We ran LDA on intermetallic La2CuAu3Sn4 (P-4m2) and found that its theoretical E_gap is 0.00 eV.

We ran r²SCAN on intermetallic NiPtCuAl5 (P4mm) and found that its average volume per atom is 13.8 Å^3/atom.

When intermetallic W2Ni (I4/mcm) is calculated with r²SCAN, the enthalpy of formation is 0.12 eV atom⁻¹.

We ran r²SCAN on calcium lead titanium oxide (CaPbTi2O6) (P4mm) (remark: doubtful) and found that its cell parameter a is 3.844 Å, its c-axis lattice parameter is 8.338 Å and its mean distance to the closest neighbouring atom is 1.985 Å.

When intermetallic NbRhCo4 (F-43m) (spins up-up-down-down) is calculated with GGA-PBEsol, the DOS near EF (about ±0.2 eV) is 2.279 states/eV per atom and the maximum atom-resolved spin moment is 0.000 μB.

When zinc copper oxide (Zn7CuO8) (P4/mmm) is calculated with GGA-PBEsol, the magnetization M is 0.03 Bohr magnetons per atom.

When indium zirconium chloride (In2ZrCl6) (P-31m) (at 1.5 GPa) is calculated with r2SCAN+rVV10, the theoretical E_gap is 2.02 eV.

When HfZrMoS6 (P312) is calculated with r2SCAN+D3(BJ), the c-axis lattice parameter is 5.807 Å.

When intermetallic Sc2OsCu (P4/mmm) is calculated with HSE06, the minimum optical phonon frequency ω_min at the Γ point (imaginary modes negative) is 116.7 1/cm.

We ran HSE06 on Cd2HgSe2Te (P3m1) (remark: doubtful: it includes the strain energy of another functional's geometry) and found that its enthalpy of formation is -0.57 eV atom⁻¹.

When GeC (P3m1) is calculated with r²SCAN, the volumetric mass density is 5.421 g/cm^3, the mean distance to the closest neighbouring atom is 1.870 Å, the cell parameter a is 2.890 Å, the c-axis lattice parameter is 10.76 Å and the mean first-shell distance at the Ge site is 1.935 Å.

We ran r²SCAN on Nb4W2Mo3 (P-3m1) (-1% biaxial strain in the (0001) plane) and found that its average volume per atom is 16.5 Å^3/atom.

We ran PET-OMat-S (machine-learned potential) on intermetallic Cr2ZnGa (I4/mmm) and found that its Voigt–Reuss–Hill shear modulus is 35.19 GPa, its VRH Young's modulus is 92.34 GPa, its highest Γ-point phonon frequency of the simulation cell is 268.8 1/cm, its ν_VRH is 0.312, its polycrystalline longitudinal sound velocity is 4.185 km/s and its transverse elastic wave velocity in the polycrystal is 2.187 km/s.

When lead tin telluride (PbSn5Te6) (C2/m) is calculated with r2SCAN+rVV10 (remark: doubtful: the gap is so narrow that the bands may be inverted), the average electron effective mass is 0.11 m0.

We ran GGA-PBEsol on rutile TaO2 (P42/mnm) and found that its cell parameter a is 4.957 Å, its c-axis lattice parameter is 2.851 Å, its volumetric mass density is 10.09 g/cm^3 and its mean distance to the closest neighbouring atom is 2.008 Å. As measured, it has a = 4.709, c = 3.065 Å (tetragonal) and a density of 10 g/cm³ (tetragonal, 298 K).

We ran HSE06+D3 on CdI2-type SiS2 (+2.25% shear strain between [0001] and [11-20]) (remark: doubtful) and found that its harmonic average of the effective mass of holes over crystal directions is 0.468 m0.

We ran r²SCAN on ordered In0.5Al0.5Te (R-3m) and found that its enthalpy of formation is -0.35 eV atom⁻¹.

We ran HSE06+BSE on moganite (SiO2) (C2/c) (-1.6% biaxial strain in the (010) plane) and found that its Eb (lowest direct exciton) is 1.060 eV and its 589 nm refractive index with excitonic contributions included is 1.615. Experiment gives unstrained SiO2 (amorphous, fused quartz) a refractive index of 1.46 (visible). Experiment gives unstrained SiO2 (α-quartz, P3121) an exciton binding energy of 0.6 eV (single crystal, approximate, absorption edge minus first exciton peak).

When CCl3F3Ge (C2/m) (on the lattice of CCl3F3Si) is calculated with r2SCAN+D3(BJ), the theoretical E_gap is 5.18 eV.

We ran OFR2 on θ-Al2Cu (-0.75% uniaxial strain along [100]) and found that its DOS near EF (about ±0.2 eV) is 0.338 states/eV per atom.

We ran SOGGA11 on lead tin sulfide (Pb4SnS5) (R-3m) (remark: doubtful: it includes the strain energy of another functional's geometry) and found that its enthalpy of formation is -0.41 eV atom⁻¹.

We ran r²SCAN on AlGa3N4 (Pmm2) and found that its theoretical E_gap is 2.69 eV. Experimentally, Al0.25Ga0.75N (alloy, amorphous) has an optical gap of 4.1 eV (film, from transmission cutoff near 300 nm, UV-visible transmission).

We ran GGA-PBEsol on Ga6N2P3As (Cm) and found that its enthalpy of formation is -0.29 eV atom⁻¹.

When intermetallic TiNb3Pd12 (P-3m1) is calculated with SevenNet-0 (machine-learned potential), the average volume per atom is 15.6 Å^3/atom.

We ran GGA-PBEsol on Co11Si5 (Pm-3m) and found that its enthalpy of formation is -0.37 eV atom⁻¹.

We ran LDA on intermetallic CaCoNiSn2 (I-4m2) (remark: without LO-TO splitting) and found that its ω_max(Γ) is 254 1/cm.

We ran GGA-PBEsol on Al4NP2Sb (P3m1) (on the lattice of Ga4NP2Sb) and found that its DOS near EF (about ±0.2 eV) is 0.147 states/eV per atom.

When Ti4AlN3 (P63/mmc) (+3% biaxial strain in the (10-10) plane) is calculated with MACE-MPA-0 (machine-learned potential), the E_strain is 26.41 meV atom⁻¹ and the mean in-plane stress σ∥ (positive = tensile) is 11.64 GPa.

When rubidium manganese phosphide (RbMnP) (P4/nmm) is calculated with rev-vdW-DF2 (remark: doubtful: this method may have relaxed the cell to another structure than the given one), the DOS near EF (about ±0.2 eV) is 0.528 states/eV per atom and the maximum atom-resolved spin moment is 2.699 μB. When it is measured, the ordered moment is 3.87 μB (powder, for Mn, 12.5 K, neutron diffraction).

When hexagonal CsNiF3 (P63/mmc) (spins alternating (0001) planes) is calculated with HSE06, the theoretical E_gap is 6.42 eV.

When ruthenium selenide (RuSe2) (P-3m1) is calculated with LDA, the DOS near EF (about ±0.2 eV) is 1.274 states/eV per atom and the average Fermi velocity is 2.756 10⁵ m/s.

When barium lanthanum iron sulfide (BaLa2FeS5) (I4/mcm) (spins ferromagnetic) is calculated with MS-B86bl, the magnetization M is 0.44 Bohr magnetons per atom.